{"formula": "InGaS3", "sg": "P63/mmc", "xc": "PBEsol", "calculated band gap [eV]": 0.0, "measured": "InGaS3 (P61): band gap = 2.73 eV (imaging spectroscopic ellipsometry)"}
{"formula": "MoAlF6", "sg": "Fm-3m", "xc": "HSE06", "calculated band gap [eV]": 4.5}
{"formula": "ZnAlNO", "sg": "Pmc21", "xc": "HSE06", "calculated band gap [eV]": 3.4}
{"formula": "NiIr5", "sg": "Cmmm", "case": "-1% biaxial strain in the (001) plane", "xc": "PBEsol", "calculated band gap [eV]": 0.0}
{"formula": "Hf5Os4Co", "sg": "P4/mmm", "case": "-1.5% biaxial strain in the (001) plane", "xc": "HSE06", "calculated band gap [eV]": 0.0}
{"formula": "L12 TiIr3", "sg": "Pm-3m", "case": "at 8 GPa", "xc": "HISS", "calculated band gap [eV]": 0.0}
{"formula": "InAl3P4", "sg": "Amm2", "xc": "HSE06", "calculated band gap [eV]": 2.1}
{"formula": "SrNi2Ga2", "sg": "Fddd", "xc": "PBEsol+DMFT", "calculated band gap [eV]": 0.0}